Within PET-OMat-S (machine-learned potential), MoPt2-type Pt2V (biaxial ε∥ = -1.2%, (100) plane) is found to have a mean atomic volume of 14.5 Å³ per atom. Measurements on unstrained Pt2V (Immm) find a volume of 14.39 Å³/atom (diffraction).